DFT results

Q: What does PBE+rVV10L give for a sheet of Ti2Se3S (+1.5% biaxial strain in its plane)?
A: The calculated smallest direct gap is 0.618 eV.

Q: What does HSE03 give for LuInSi₂O₇ (space group No. 5)?
A: The calculated smallest direct gap is 5.155 eV.

Task: estimate the TPSS result for PbMgS₂ (space group No. 160).
Answer: calculated smallest direct gap 1.790 eV

Q: What does GW (G₀W₀@PBEsol) give for BAlN2 (space group P-4m2) (-1% biaxial strain in the (001) plane)?
A: The calculated smallest direct gap is 4.604 eV.

Task: estimate the DFT (PBE) result for BPO₄ (boron phosphate) (space group No. 1).
Answer: calculated smallest direct gap 5.655 eV

Experimentally, RuSi (P213) has a band gap of 0.31 eV (activated resistivity).
Q: What does HSE06 hybrid DFT give for FeSi-type RuSi (space group P213)?
A: The calculated smallest direct gap is 0.955 eV.

Q: What does GW (G₀W₀@PBE) give for W₂Mo₂S₃Te₅ (space group No. 6) (ε_[100] = +1.5%, uniaxial)?
A: The calculated smallest direct gap is 1.364 eV.

Q: What does HSE06@PBE give for Ge2N2O (space group Cmc21) (+2.4% uniaxial strain along [001], other dimensions held)?
A: The calculated smallest direct gap is 3.894 eV.

Q: What does mBJ give for Sc₅AlN₆ (space group No. 12) (+2.25% strain along [100], no Poisson relaxation)?
A: The calculated smallest direct gap is 1.563 eV.

Experimentally, BaTiO3 (P4mm) has a smallest direct gap of 3.05 eV (298 K, optical absorption).
Task: estimate the GW (G₀W₀@PBE) result for tetragonal BaTiO3 (space group P4mm).
Answer: calculated smallest direct gap 3.902 eV

Q: What does r2SCANh give for half-Heusler HfCoBi (space group F-43m)?
A: The calculated smallest direct gap is 2.285 eV.

Task: estimate the r2SCAN0 result for Y₅InN₆ (space group No. 12).
Answer: calculated smallest direct gap 3.407 eV

Q: What does PBE0@PBE give for Rb2SrPbBr6 (space group P21/c) (-1.2% uniaxial strain along [100])?
A: The calculated smallest direct gap is 4.042 eV.

Task: estimate the HSE06@PBE result for HfZrO₄ (HZO) (space group No. 7).
Answer: calculated smallest direct gap 6.248 eV

Task: estimate the DFT (PBE) result for HfGeSiN₄ (space group No. 8) (+2.4% isotropic strain within the (001) plane).
Answer: calculated smallest direct gap 1.330 eV

Q: What does HSE06 hybrid DFT give for CsInCl₄ (space group No. 137) (P = 4 GPa)?
A: The calculated smallest direct gap is 5.024 eV.